Compound & Symmetry & System & Theory & Remark & Top optical phonon [cm-1] & measured \\
\hline
LaAu2Zn2 & I4/mmm & - & vdW-DF-cx & without LO-TO splitting & 178 & - \\
MgCd2Sn & P4/mmm & - & GGA-PBEsol & without LO-TO splitting & 184 & - \\
Zr2Ru3PtSi3 & Amm2 & - & MACE-MPA-0 (machine-learned potential) & without LO-TO splitting & 375 & - \\
CuAl2-type Ta2Ni & - & - & vdW-DF & without LO-TO splitting & 320 & - \\
Ru2RhNi & P2/m & - & GGA-PBEsol & without LO-TO splitting & 255 & - \\
AuSbS3 & Cmc21 & - & rVV10 & without LO-TO splitting & 337 & - \\
TaHfMo2P4 & Amm2 & - & PET-OMat-S (machine-learned potential) & without LO-TO splitting & 408 & - \\
MnRuNiAl & F-43m & - & HSE06 & without LO-TO splitting & 301 & - \\
Zr3CN & R-3 & - & SevenNet-l3i5 (machine-learned potential) & without LO-TO splitting & 539 & - \\
Mg2Pb3S5 & R-3m & +2% uniaxial strain along [1-100] & r²SCAN & without LO-TO splitting & 321 & - \\
SiSn & Cm & at 6 GPa & PET-OMat-S (machine-learned potential) & without LO-TO splitting & 487 & - \\
Hg3STe2 & P3m1 & - & PET-OMat-S (machine-learned potential) & without LO-TO splitting & 221 & - \\
HZnOF & Pnma & - & HSE06 & without LO-TO splitting & 3741 & - \\
RbCu2VS4 & Ama2 & - & GGA-PBEsol & without LO-TO splitting & 484 & - \\
K5H4Br & Immm & - & PET-MAD-S 1.6+D3(BJ) (machine-learned potential) & without LO-TO splitting & 725 & - \\
YCuGe & P6_3mc & lattice parameters set to YAuGe values & r²SCAN & without LO-TO splitting & 188 & - \\
MgAg2SiTe4 & I-42m & -3% biaxial strain in the (100) plane & MACE-MPA-0 (machine-learned potential) & without LO-TO splitting & 320 & - \\
SrRuZnH6 & R3m & lattice parameters set to SrRuCdH6 values & GGA-PBEsol & without LO-TO splitting & 1869 & - \\
B5P3Sb2 & R3m & +2% equibiaxial strain in (0001) & r²SCAN & without LO-TO splitting & 785 & - \\
Zr2IClBr4 & Pm & - & r2SCAN+D3(BJ) & without LO-TO splitting & 293 & - \\
delafossite AgInO2 & R-3m & -2.4% uniaxial strain along [1-100] & r²SCAN & without LO-TO splitting & 616 & unstrained AgInO2 (3-layer polytype, R-3m): highest zone-centre phonon 614 cm⁻¹ (powder, Raman) \\
AlBAsSb & Pmm2 & - & PET-OMat-S (machine-learned potential) & without LO-TO splitting & 537 & - \\
CdZn3SSe3 & P3m1 & - & HSE06 & without LO-TO splitting & 313 & - \\
La2CoRh2Ni & C2/m & - & r²SCAN & without LO-TO splitting & 233 & - \\